Calculated properties

| compound | symmetry | case | theory | remark | result | measured |
|---|---|---|---|---|---|---|
| Zr₂Co₂Au(100) surface | P4/mbm | 10.3 Å thick | DFT-PBEsol | - | surface energy 2.17 J/m² | - |
| Pd₂CuAl₃ | P-3m1 | neutral Pd-on-Cu antisite (Pd_Cu), 36-atom cell, chemical potentials of the pure elements | SevenNet-l3i5 (machine-learned potential) | - | formation energy -1.22 eV | - |
| TaW | P-1 | (100) surface, 10.5 Å film | DFT-r2SCAN | - | computed band gap 0.00 eV | - |
| Cu₂PtC₆N₈H₆ | P-3m1 | neutral Cu vacancy (V_Cu), supercell of 69 atoms | DFT-r2SCAN | - | computed widest gap near the Fermi level 2.596 eV; computed gap between filled and empty levels 0.000 eV | - |
| Ruddlesden-Popper Sr2TiO4 | I4/mmm | W substituting for Ti, 1 in 9 | DFT-r2SCAN | doubtful | substitution energy 4.05 eV | - |
| Co₂InSn₂Pb | Cmmm | - | vdW-DF3-opt2 | - | density of states within about 0.4 eV of the Fermi level 0.764 states/eV per atom | - |
| Cs2NaGaF6 | R-3m | Rb substituting for Cs (19-fold site), 1 in 8 | DFT-HSE06 | - | lattice constant a 6.265 Å; lattice constant c 30.46 Å; mean distance from the doped site to its 19 nearest neighbours 3.420 Å; change in volume per atom -0.874 % | - |
| ZnHfN₂ | P3m1 | - | DFT-HSE06 | - | computed widest gap near the Fermi level 3.366 eV; computed gap between filled and empty levels 3.366 eV | - |
| MgAgZn₂Se₄ | I-42m | neutral Ag-on-Mg antisite (Ag_Mg), 32-atom cell, chemical potentials of the pure elements | DFT-r2SCAN | - | formation energy 2.80 eV | - |
| BaHgSe₂ | Pmc2₁ | - | DFT-HSE06 | - | computed widest gap near the Fermi level 1.616 eV; computed gap between filled and empty levels 1.616 eV | band gap 1.56 eV (optical diffuse reflectance spectroscopy) |
| HfCu₂(11-20) surface | P6/mmm | 10.6 Å thick | DFT-HSE06 | - | work function 4.11 eV | - |
| Ga₇BAs₄Sb₄ | Amm2 | Ge-for-As substitution (Ge_As) (site 1 of 3), dopant: Ge, 25% | DFT-r2SCAN | - | lattice constant a 4.048 Å; lattice constant b 8.193 Å; lattice constant c 23.43 Å; mean distance from the doped site to its 4 nearest neighbours 2.444 Å; change in volume per atom -0.040 % | - |
| VGaO₃(010) surface | Cmcm | 12.1 Å thick | DFT-r2SCAN | not the ground state; doubtful: the cells may be in different spin or electronic states, so their differences needn't come from the stated change | ionization energy 4.04 eV | - |
| Sc6Bi3Te2S | C2/m | - | HISS+SOC | - | computed band gap 0.00 eV | - |
| CoPdGe₂Si₂ | R3m | - | DFT-PBEsol | - | volume 15.0 Å³ per atom | - |
| Fe₂AlSi | Pm-3m | neutral Si vacancy (V_Si) (site 1 of 2), supercell of 32 atoms | r2SCAN+rVV10 | - | density of states within about 0.4 eV of the Fermi level 0.423 states/eV per atom; spin polarisation near the Fermi level -38.73 %; net spin moment of the cell 8.74 μB; largest spin moment on one atom 1.433 μB | - |
| Fr₂NaInF₆ | Fm-3m | - | r2SCAN+SOC | doubtful: it includes the strain energy of another functional's geometry | formation energy -2.97 eV per atom | - |
| Ni₃Sn | I4/mmm | - | DFT-r2SCAN | - | formation energy -0.11 eV per atom | Ni3Sn (P63/mmc): formation enthalpy -93.8 kJ/mol |
| K₂NiBr₅ | P4/mmm | - | DFT-PBEsol | doubtful | largest spin moment on one atom 0.000 μB | - |
| CaAl₂As₂ | R-3m | neutral Ca vacancy (V_Ca), supercell of 65 atoms | DFT-r2SCAN | - | mean outward shift of the defect site's first shell of neighbours 0.021 Å; largest shift of a host atom 0.080 Å | - |
| MnSbTe | P2₁/c | - | PET-OMat-S (machine-learned potential) | without LO-TO splitting | highest zone-center phonon 269 cm⁻¹ | - |
| Pt₃In(0001) surface | P6₃/mmc | 4.6 Å thick | PET-OMAD-S (machine-learned potential) | - | surface energy 1.30 J/m² | - |
| TiNb2Ru6Al3 | C2/m | Ga substituting for Al (site 2 of 2), 1 in 6 | DFT-r2SCAN | - | lattice constant a 7.493 Å; lattice constant b 12.99 Å; lattice constant c 4.329 Å; mean distance from the doped site to its 8 nearest neighbours 2.661 Å; change in volume per atom 0.045 % | - |
| MnS2O6F2 | P-3 | sheet, 2 layers | HSE06+D3(BJ) | - | electron affinity 1.68 eV | - |